{"compound": "CsTbSiS4", "space_group": "P212121", "method": "r²SCAN+rVV10", "energy of formation [eV per atom]": -1.70}
{"compound": "monoclinic CrCaO2", "space_group": "P2/c", "method": "DFT (PBE)", "density [g/cm³]": 3.99, "cohesive energy [eV/atom]": 5.21}
{"compound": "monoclinic Mn4KNCl6", "space_group": "Pm", "method": "r²SCAN+U", "net moment [μB per atom]": 0.00}
{"compound": "orthorhombic Ru4KP4", "space_group": "Cmmm", "system": "NSP calculation", "method": "r²SCAN+rVV10", "density [g/cm³]": 4.87, "cohesive energy [eV/atom]": 5.16, "states at Fermi level [per eV per atom]": 0.425}
{"compound": "rhombohedral Pt2CsS3", "space_group": "R-3m", "method": "r²SCAN+rVV10", "energy of formation [eV per atom]": -0.82}
{"compound": "orthorhombic BiLaTe", "space_group": "Pnma", "method": "r2SCAN meta-GGA", "volume [Å³ per atom]": 33.3}
{"compound": "cubic AuFeRb2F6", "space_group": "Fm-3m", "method": "r²SCAN+U", "volume [Å³ per atom]": 16.7}
{"compound": "rhombohedral FeNiAc2O6", "space_group": "R-3", "method": "r²SCAN+U", "volume [Å³ per atom]": 12.3}
{"compound": "trigonal YSiI", "space_group": "P-3m1", "method": "r²SCAN+rVV10", "density [g/cm³]": 4.92, "cohesive energy [eV/atom]": 4.71, "states at Fermi level [per eV per atom]": 0.26}
{"compound": "orthorhombic MgSi4B2", "space_group": "Cmcm", "method": "DFT (PBE)", "shear modulus [GPa]": 77, "Young's modulus [GPa]": 186}
{"compound": "monoclinic VCuLiF7", "space_group": "C2", "method": "r²SCAN+U", "density [g/cm³]": 3.76, "energy above competing phases [meV/atom]": 36}
{"compound": "cubic ordered RhIn0.5Al0.5", "space_group": "Fm-3m", "method": "r2SCAN meta-GGA", "bulk modulus [GPa]": 192}
{"compound": "cubic Na2Te", "space_group": "Fm-3m", "expt.": "density 2.9 g/cm³, cohesive energy 2.52 eV per atom (heats of formation)", "method": "DFT (PBE)", "density [g/cm³]": 2.92, "energy above competing phases [meV/atom]": -188, "cohesive energy [eV/atom]": 2.47}
{"compound": "orthorhombic Rb2S3", "space_group": "Cmc21", "method": "r²SCAN+rVV10", "bulk modulus [GPa]": 19}
{"compound": "CsAs4O6F", "space_group": "Pm", "method": "rev-vdW-DF2", "calculated least direct gap [eV]": 2.79}
{"compound": "sudovikovite (PtSe2)", "method": "rev-vdW-DF2", "net moment [μB per atom]": 0.00}
{"compound": "LiLu2NbO6", "space_group": "P-1", "method": "HSE06 hybrid DFT", "energy of formation [eV per atom]": -3.14}
{"compound": "hexagonal Tb3HO4", "space_group": "P-6m2", "method": "HSE06 hybrid DFT", "remark": "4f levels left out", "calculated band gap [eV]": 4.82}
{"compound": "tetragonal CrNa4SeBr3", "space_group": "P4/nmm", "method": "r2SCAN meta-GGA", "calculated band gap [eV]": 0.13}
{"compound": "orthorhombic AlPO4", "space_group": "C222", "expt.": "AlPO4 (P3221): electronic permittivity 2.35 (along c, optical value quoted from Weber's handbook)", "method": "r2SCAN meta-GGA", "electronic permittivity": 1.69, "lowest optical vibration at Γ [cm⁻¹]": 19, "highest vibration at Γ, with the longitudinal shift [cm⁻¹]": 1274}
{"compound": "V2GeC", "space_group": "P63/mmc", "method": "r2SCAN meta-GGA", "shear modulus [GPa]": 108, "Young's modulus [GPa]": 273}
{"compound": "tetragonal VScGe", "space_group": "I4/mmm", "method": "r2SCAN meta-GGA", "shear modulus [GPa]": 50, "Young's modulus [GPa]": 130}
{"compound": "monoclinic Mn2MgBa3O6", "space_group": "C2", "method": "a learned potential, on a structure that the potential relaxed and DFT didn't", "volume by a learned potential, on a structure that it relaxed and DFT didn't [Å³ per atom]": 17.23, "formation energy by a learned potential, on a structure that it relaxed and DFT didn't [eV per atom]": -2.632, "energy above rivals by a learned potential, on a structure that it relaxed and DFT didn't [meV per atom]": 33}
{"compound": "orthorhombic NaHS", "space_group": "Ama2", "method": "r2SCAN meta-GGA", "volume [Å³ per atom]": 22.0}